Simulation summary

Task: estimate the PET-OMat-S (machine-learned potential) result for Pd4Ni2Ge3 (space group Amm2) (remark: without LO-TO splitting).
Answer: highest phonon wavenumber at q = 0 (without LO–TO splitting) 258 cm^-1

Task: estimate the PBEsol result for zinc-blende GaP (space group F-43m) (remark: without LO-TO splitting).
Answer: highest phonon wavenumber at q = 0 (without LO–TO splitting) 357 cm^-1
Measurements on it find a highest zone-centre phonon of 367 cm⁻¹ (zinc blende, Raman spectroscopy).

Q: What does LDA give for In2AlAs3 (space group P3m1) (remark: without LO-TO splitting)?
A: The highest phonon wavenumber at q = 0 (without LO–TO splitting) is 355 cm^-1.

Task: estimate the PBE result for SnPbSi (space group Cm) (remark: without LO-TO splitting).
Answer: highest phonon wavenumber at q = 0 (without LO–TO splitting) 303 cm^-1

Task: estimate the PET-OMat-S (machine-learned potential) result for KTlO2 (space group Fd-3m) (remark: without LO-TO splitting).
Answer: highest phonon wavenumber at q = 0 (without LO–TO splitting) 682 cm^-1

Q: What does PBE give for RhCo (space group Pm-3m) (remark: without LO-TO splitting)?
A: The highest phonon wavenumber at q = 0 (without LO–TO splitting) is 186 cm^-1.

Q: What does PBEsol give for Zn4SSeTe2 (space group P-42m) (remark: without LO-TO splitting)?
A: The highest phonon wavenumber at q = 0 (without LO–TO splitting) is 269 cm^-1.

Task: estimate the vdW-DF-C09 result for CdI2-type platinum(IV) selenide (remark: without LO-TO splitting).
Answer: highest phonon wavenumber at q = 0 (without LO–TO splitting) 219 cm^-1

Q: What does MACE-MPA-0+D3(BJ) (machine-learned potential) give for KScZr2O6 (space group P4/mmm) (remark: without LO-TO splitting)?
A: The highest phonon wavenumber at q = 0 (without LO–TO splitting) is 842 cm^-1.

Q: What does MACE-MPA-0+D3(BJ) (machine-learned potential) give for NaBiHf2O6 (space group I-42m) (remark: without LO-TO splitting)?
A: The highest phonon wavenumber at q = 0 (without LO–TO splitting) is 802 cm^-1.

Q: What does PBE+D3(BJ) give for LiBiNF (space group R3m) (remark: without LO-TO splitting)?
A: The highest phonon wavenumber at q = 0 (without LO–TO splitting) is 492 cm^-1.

Task: estimate the GFN1-xTB (tight binding) result for In3GaN3As (space group P3m1) (sheared by +3% between the [0001] and [11-20] axes) (remark: without LO-TO splitting).
Answer: highest phonon wavenumber at q = 0 (without LO–TO splitting) 450 cm^-1

Task: estimate the PBE result for ZrTaC2 (space group P4/mmm) (remark: without LO-TO splitting).
Answer: highest phonon wavenumber at q = 0 (without LO–TO splitting) 631 cm^-1

Task: estimate the Stillinger-Weber (force field) result for CdZn5S3Te3 (space group P3m1) (remark: without LO-TO splitting).
Answer: highest phonon wavenumber at q = 0 (without LO–TO splitting) 437 cm^-1

Q: What does PBEsol give for ordered Ga0.5Al0.5P (space group R3m) (remark: without LO-TO splitting)?
A: The highest phonon wavenumber at q = 0 (without LO–TO splitting) is 438 cm^-1.

Q: What does PET-MAD-S 1.6 (machine-learned potential) give for Lu6ZnPbC2 (space group P4/mmm) (remark: without LO-TO splitting)?
A: The highest phonon wavenumber at q = 0 (without LO–TO splitting) is 539 cm^-1.

Task: estimate the PBEsol result for a sheet of WS2 (remark: without LO-TO splitting).
Answer: highest phonon wavenumber at q = 0 (without LO–TO splitting) 438 cm^-1

Q: What does MACE-MPA-0 (machine-learned potential) give for zinc-blende GaAs (space group F-43m) (-3% uniaxial strain along [001], other dimensions held) (remark: without LO-TO splitting)?
A: The highest phonon wavenumber at q = 0 (without LO–TO splitting) is 258 cm^-1.
Experimentally, unstrained GaAs (F-43m) has a highest zone-centre phonon of 268.2 cm⁻¹ (far-infrared ellipsometry).

Q: What does MACE-MPA-0 (machine-learned potential) give for YGa2AlAs4 (space group Pm) (remark: without LO-TO splitting)?
A: The highest phonon wavenumber at q = 0 (without LO–TO splitting) is 309 cm^-1.

Task: estimate the PET-MAD-S 1.6 (machine-learned potential) result for ScTiN2 (space group Pmmn) (remark: without LO-TO splitting).
Answer: highest phonon wavenumber at q = 0 (without LO–TO splitting) 591 cm^-1

Q: What does PBEsol give for CuSe (copper monoselenide) (space group P4_2/mmc) (remark: without LO-TO splitting)?
A: The highest phonon wavenumber at q = 0 (without LO–TO splitting) is 255 cm^-1.
Experiment gives CuSe (hexagonal CuSe, P63/mmc) a highest zone-centre phonon of 262 cm⁻¹ (powder, micro-Raman spectroscopy).

Q: What does GFN1-xTB (tight binding) give for 4H-germanium (space group P6_3/mmc) (+1.5% equibiaxial strain in (0001)) (remark: without LO-TO splitting)?
A: The highest phonon wavenumber at q = 0 (without LO–TO splitting) is 215 cm^-1.
Experimentally, unstrained Ge (diamond, Fd-3m) has a highest zone-centre phonon of 300.7 cm⁻¹ (single crystal, 298 K, Raman scattering).

Task: estimate the r2SCAN result for VTiC2 (space group P-6m2) (remark: without LO-TO splitting).
Answer: highest phonon wavenumber at q = 0 (without LO–TO splitting) 741 cm^-1

Task: estimate the MACE-MPA-0 (machine-learned potential) result for WNbSb2 (space group P-6m2) (remark: doubtful: it relaxed to a cell whose proportions differ from the given one's by over 8%; without LO-TO splitting).
Answer: highest phonon wavenumber at q = 0 (without LO–TO splitting) 208 cm^-1

Task: estimate the PBEsol result for HfO2 (hafnium dioxide) (space group P4_2/nmc) ([001] axis strained uniaxially by +3%) (remark: without LO-TO splitting).
Answer: highest phonon wavenumber at q = 0 (without LO–TO splitting) 679 cm^-1
In the lab, unstrained HfO2 (P21/c) shows a highest zone-centre phonon of 773 cm⁻¹ (Raman scattering).

Task: estimate the PBE result for CdMgSTe (space group R3m) (+1% equibiaxial strain in (10-10)) (remark: without LO-TO splitting).
Answer: highest phonon wavenumber at q = 0 (without LO–TO splitting) 255 cm^-1

Q: What does PBE give for cubic strontium titanium oxide (space group Pm-3m) (-1% equibiaxial strain in (110)) (remark: without LO-TO splitting)?
A: The highest phonon wavenumber at q = 0 (without LO–TO splitting) is 530 cm^-1.
As measured, unstrained SrTiO3 (cubic perovskite, Pm-3m) has a highest zone-centre phonon of 546.1 cm⁻¹ (single crystal, 300 K, FTIR reflectivity).

Task: estimate the r2SCAN result for ordered Ge0.25Si0.75 (space group R3m) (remark: without LO-TO splitting).
Answer: highest phonon wavenumber at q = 0 (without LO–TO splitting) 500 cm^-1
In experiments on Ge0.25Si0.75 (diamond-type random alloy, Fd-3m), the highest zone-centre phonon is 502 cm⁻¹ (film, 300 K, Raman scattering).

Q: What does SevenNet-l3i5 (machine-learned potential) give for AuAgZn2 (space group Fm-3m) (remark: without LO-TO splitting)?
A: The highest phonon wavenumber at q = 0 (without LO–TO splitting) is 139 cm^-1.

Task: estimate the PBE result for Ta2CS (space group R-3m) (remark: without LO-TO splitting).
Answer: highest phonon wavenumber at q = 0 (without LO–TO splitting) 688 cm^-1

Q: What does PET-OMAD-S+D3(BJ) (machine-learned potential) give for full-Heusler Li2NaSb (space group Fm-3m) (remark: without LO-TO splitting)?
A: The highest phonon wavenumber at q = 0 (without LO–TO splitting) is 322 cm^-1.

Q: What does MACE-MPA-0 (machine-learned potential) give for Ni3Ag3Sn2 (space group Pmm2) (remark: without LO-TO splitting)?
A: The highest phonon wavenumber at q = 0 (without LO–TO splitting) is 187 cm^-1.